{"formula": "monoclinic SbS₂", "sg": "C2/m, monoclinic", "case": "+3% biaxial strain in (001), no Poisson relaxation", "xc": "HSE06+D3(BJ)", "calculated band gap [eV]": 1.71}
{"formula": "monoclinic In₂ScAlO₆", "sg": "C2/m, monoclinic", "xc": "HSE06", "calculated smallest direct gap [eV]": 3.244, "hole mass (harmonic mean over directions) [m_e]": 1.481}
{"formula": "ZnCdVN3", "sg": "Cm", "xc": "HSE06", "calculated band gap [eV]": 2.33}
{"formula": "Pr2ZrO2", "sg": "I4/mmm", "xc": "PBEsol+U+SOC", "remark": "doubtful: the cells may be in different spin or electronic states, so their differences needn't come from the stated change", "density of states within about 0.2 eV of the Fermi level [states/eV per atom]": 1.381}
{"formula": "Hg3ZnSe2Te2", "sg": "R3m", "xc": "Stillinger-Weber (force field)", "elastic constant C44 [GPa]": 15.51, "Poisson's ratio (Hill average)": 0.341, "longitudinal speed of sound in a polycrystal [km/s]": 3.068, "transverse speed of sound in a polycrystal [km/s]": 1.507, "elastic Debye temperature [K]": 163.1}
{"formula": "cubic magnesium silicide (Mg₂Si)", "sg": "Fm3̄m, cubic", "xc": "PET-OMat-S (machine-learned potential)", "shear modulus (Hill average) [GPa]": 45.83, "Young's modulus (Hill average) [GPa]": 110.0, "elastic constant C11 [GPa]": 126.9, "elastic constant C12 [GPa]": 28.28, "elastic constant C44 [GPa]": 43.64, "Poisson's ratio (Hill average)": 0.200, "lab value": "shear modulus 47.6 GPa (single crystal, isotropic average of measured single-crystal elastic constants), Young's modulus 110 GPa (resonant ultrasound), C11 121 GPa (single crystal, 298 K, adiabatic), C12 22 GPa (300 K), C44 46.4 GPa (sound velocities), Poisson's ratio 0.18"}
{"formula": "rhombohedral Ru₃Te₂", "sg": "R32, rhombohedral", "xc": "HSE06", "density of states within about 0.2 eV of the Fermi level [states/eV per atom]": 0.585}
{"formula": "rhombohedral CsTaH₆", "sg": "R3̄, rhombohedral", "xc": "PBEsol", "hole mass (harmonic mean over directions) [m_e]": 1.244}
{"formula": "tetragonal potassium manganese fluoride", "sg": "I4/mcm, tetragonal", "case": "uniaxial [001] strain of +3%", "xc": "PBEsol", "remark": "not the ground state", "volume [Å³/atom]": 14.6, "lab value": "unstrained KMnF3 (Pm-3m): volume 14.65 Å³/atom (293 K, diffraction)"}
{"formula": "tetragonal Zr₅Ni₄Al", "sg": "P4/m, tetragonal", "case": "uniaxial [110] strain of -1.6%", "xc": "EAM (force field)", "energy relative to the unstrained cell [meV/atom]": 0.618, "uniaxial stress, positive in tension [GPa]": -0.723}
{"formula": "tetragonal VPd₇", "sg": "I4/mmm, tetragonal", "case": "+2% biaxial strain parallel to (110)", "xc": "PBEsol", "energy relative to the unstrained cell [meV/atom]": 12.78, "mean in-plane stress, positive in tension [GPa]": 6.951}
{"formula": "monoclinic Cu₂InBSe₄", "sg": "C2, monoclinic", "xc": "HSE06", "onset of strong absorption (10 per μm) [eV]": 2.624, "reflectance at 589 nm [%]": 28.40, "refractive index at 589 nm": 3.264, "extinction coefficient at 589 nm": 0.230, "refractive index at 193 nm": 2.146, "extinction coefficient at 193 nm": 1.785}
{"formula": "orthorhombic Zr₄Ga₃Al", "sg": "Pmm2, orthorhombic", "xc": "r2SCAN+SOC", "energy of formation [eV/atom]": -0.67}
{"formula": "Mg2MoO5", "sg": "Cmcm", "case": "at 10 GPa", "xc": "r2SCAN", "volume [Å³/atom]": 11.0}
{"formula": "spinel CuRh₂Se₄", "case": "-1.5% biaxial strain parallel to (100)", "xc": "MACE-MPA-0 (machine-learned potential)", "volume [Å³/atom]": 19.9}
{"formula": "monoclinic Hf₂SnO", "sg": "Cc, monoclinic", "xc": "HSE06", "elastic Debye temperature [K]": 274.4}
{"formula": "rhombohedral TiHgS₂", "sg": "R3̄m, rhombohedral", "xc": "r2SCAN", "energy of formation [eV/atom]": -1.14}
{"formula": "trigonal Hf₂Ni₃CuAl₂", "sg": "P3m1, trigonal", "case": "external pressure of 9 GPa", "xc": "PBEsol", "volume [Å³/atom]": 13.5}
{"formula": "rhombohedral InGaSSe", "sg": "R3m, rhombohedral", "case": "+1.6% biaxial strain in (0001), no Poisson relaxation", "xc": "rVV10", "energy relative to the unstrained cell [meV/atom]": 3.969, "mean in-plane stress, positive in tension [GPa]": 1.457}
{"formula": "cubic IrSn₂", "sg": "Fm3̄m, cubic", "case": "+1.5% biaxial strain in (110), no Poisson relaxation", "xc": "HSE12s", "density of states within about 0.2 eV of the Fermi level [states/eV per atom]": 0.370, "mean Fermi velocity [10⁵ m/s]": 8.533}
{"formula": "trigonal Cd₂Mg₄S₅Se", "sg": "P3m1, trigonal", "xc": "PET-OMat-S (machine-learned potential)", "energy of formation [eV/atom]": -1.14}
{"formula": "orthorhombic Y₆AsS₄", "sg": "Cmcm, orthorhombic", "xc": "PBEsol", "volume [Å³/atom]": 21.7}
{"formula": "tetragonal LaMnNP", "sg": "P4/nmm, tetragonal", "case": "+3% biaxial strain parallel to (001)", "xc": "LDA", "net moment [μB/atom]": 0.05}
{"formula": "C6H12Se2", "sg": "P-1", "case": "at 1 GPa", "xc": "r2SCAN+D3(BJ)", "calculated smallest direct gap [eV]": 2.049}